Ba5Mg6 (space group P-6m2, #187) by DFT (PBEsol) -> computed band gap 0.00 eV
indium pyrosilicate (space group C2/m, #12), ε_biax = -3% in the (010) plane by SCAN -> computed band gap 3.56 eV
MgCd6Se5Te2 (space group R3m, #160) by r2SCAN meta-GGA -> computed band gap 0.51 eV
AgSe (space group I4/m), -2.4% uniaxial strain along [001] by r2SCAN meta-GGA -> computed band gap 0.00 eV
Au2Ga2S3Te (space group C2, #5) by HSE06 hybrid DFT -> computed band gap 1.62 eV
PtCdIn (space group P4/nmm, #129) by HSE06 hybrid DFT -> computed band gap 0.00 eV
HfWSeTe3 (space group Pm, #6) by rVV10 -> computed band gap 0.00 eV
RbBiS2 (space group R3m, #160) by HSE06 hybrid DFT -> computed band gap 1.97 eV; vs lab value: RbBiS2 (R-3m): band gap = 1.36 eV (300 K, thermal gap)
Fe2Mn (space group C2/m), +3% uniaxial strain along [010], other dimensions held by HSE06 hybrid DFT -> computed band gap 0.00 eV
B2 lead monoselenide, pressurized to 2 GPa by HSE06 hybrid DFT -> computed band gap 0.00 eV; vs lab value: PbSe (phase not stated) at ambient pressure: band gap = 0.27 eV (bulk)
Y2Pt6B (space group Fm-3m), on the lattice of Sc2Pt6B by r2SCAN meta-GGA -> computed band gap 0.00 eV
ZrNbGa4 (space group P6/mmm, #191) by HSE06 hybrid DFT -> computed band gap 0.00 eV
BaRhSeO6 (space group P312, #149), same cell size and shape as BaRhTeO6 by optPBE-vdW -> computed band gap 0.00 eV
Sn4Se3SC4N4F4 (space group Pm, #6), ε_biax = +1.5% in the (001) plane by B3PW91 -> computed band gap 3.69 eV
VRu7 (space group Fm-3m, #225), same cell size and shape as VNi7 by PBEsol+DMFT -> computed band gap 0.00 eV
MgZnBiSbN4 (space group Pc, #7), ε_biax = +2% in the (001) plane by WC -> computed band gap 1.00 eV